Q: What does LDA give for monoclinic S10 Sn2 Ti2 V1 [No. 12]?
A: The density of states within about 0.4 eV of the Fermi level is 0.348 states/eV per atom, the spin polarisation near the Fermi level is 41.08 % and the largest spin moment on one atom is 0.930 μB.

Q: What does r²SCAN+rVV10 give for a 2D sheet of monoclinic Ge1 S2 Se2 Sn1 [No. 11] (4-layer stack)?
A: The cleavage energy is 0.31 J/m².

Task: estimate the GGA-PBEsol result for a Ti dopant on a Bi site in rhombohedral Al2 Bi1 La1 O6 [No. 146] (1 in every 4 substituted).
Answer: net spin moment of the cell 1 μB and largest spin moment on one atom 0.721 μB

Task: estimate the HSE result for a Cl dopant on a Se site (next to 1 Ge, 3 Li and 2 Zr) in monoclinic Ge1 Li2 Se4 Zr1 [No. 10] (1 in every 16 substituted).
Answer: computed widest gap near the Fermi level 0.405 eV and computed gap between filled and empty levels 0.000 eV

Task: estimate the r²SCAN+rVV10 result for the tetragonal La1 Ni1 Rh1 Sb1 Sn1 (100) surface [No. 129] (6.6 Å slab).
Answer: work function 4.00 eV

Q: What does HSE give for H4NCl [P-43m]?
A: The shear modulus (Hill average) is 12.69 GPa, the Young's modulus (Hill average) is 32.37 GPa, the elastic constant C11 is 45.61 GPa, the elastic constant C12 is 13.17 GPa, the elastic constant C44 is 10.77 GPa and the Poisson's ratio (Hill average) is 0.275.

Task: estimate the LDA result for a neutral W-site vacancy (site 2 of 3) in monoclinic ordered W<sub>0.75</sub>Mo<sub>0.25</sub> [No. 12] (32-atom supercell).
Answer: density of states within about 0.4 eV of the Fermi level 0.539 states/eV per atom

Q: What does vdW-DF3-opt2 give for a neutral O vacancy (site 8 of 8) in Mg3Ga2GeO8 [Cm] (28-atom cell)?
A: The computed widest gap near the Fermi level is 0.902 eV and the computed gap between filled and empty levels is 0.516 eV.

Q: What does GGA-PBEsol give for the orthorhombic ordered GaAs<sub>0.5</sub>Sb<sub>0.5</sub> (010) surface [No. 31] (16.7 Å slab)?
A: The computed band gap is 0.31 eV.
When bulk GaAs0.5Sb0.5 (alloy, F-43m) is measured, the band gap is 0.81 eV.

Q: What does HSE06+BSE give for the (010) surface of TlF3 [Pnma] (3.5 Å film)?
A: The binding energy of the lowest direct exciton is 2.391 eV and the energy of the lowest bright exciton is 2.273 eV.

Task: estimate the r²SCAN result for the cubic Eu2 H6 Ru1 (110) surface [No. 225] (7.8 Å slab).
Answer: computed band gap 0.00 eV

Q: What does HSE give for a neutral Se vacancy (next to 1 In and 3 Mg) in Mg2CuInSe4 [Cm] (32-atom cell, from the pure elements) (remark: doubtful: it includes the strain energy of another functional's geometry)?
A: The formation energy is 3.44 eV.

Task: estimate the GGA-PBEsol result for a neutral Y-site vacancy in tetragonal Al1 Ir2 Ti1 Y1 [No. 119] (relative to the pure elements, supercell of 25 atoms).
Answer: formation energy 4.29 eV

Q: What does r²SCAN give for a thin (0001)-oriented layer of Co3 Fe2 (≈8-Å-thick layer, film plane {111} in the underlying cubic frame, outermost Co exchanged for Pd)?
A: The density of states within about 0.2 eV of the Fermi level is 0.635 states/eV per atom, the spin polarisation near the Fermi level is -38.03 % and the largest spin moment on one atom is 3.129 μB.

Q: What does PET-OMat-S (machine-learned potential) give for the hexagonal B1 P2 Ti6 (10-10) surface [No. 189] (5.6 Å slab)?
A: The surface energy is 2.01 J/m².

Task: estimate the HSE result for a F dopant on an O site (next to 3 Ga and 1 Ni) in orthorhombic nickel gallium oxide [No. 74] (1 in every 16 substituted) (remark: not the ground state; doubtful: the moment doesn't fit the electron count, so bands are partly filled on this k-mesh).
Answer: computed widest gap near the Fermi level 2.426 eV, computed gap between filled and empty levels 0.000 eV, net spin moment of the cell 7.75 μB and largest spin moment on one atom 1.726 μB
In experiments on NiGa2O4 (alloy, Fd-3m), the band gap is 3.8 eV (film, spectroscopic ellipsometry).